DFT results

Q: What does EAM (force field) give for the (101̄0) face of nickel monoaluminide (NiAl) (R3̄m, No. 166) (5.5 Å film)?
A: The surface energy is 1.79 J m-2.

Q: What does r2SCAN+rVV10 give for the (100) RuAl₂ surface (I4/mmm, No. 139) (15.6 Å film)?
A: The calculated band gap is 0.00 eV.
When bulk RuAl2 (Fddd) is measured, the band gap is 0.3 eV (polycrystal, 95% dense, Arrhenius fit of resistivity above 500 K).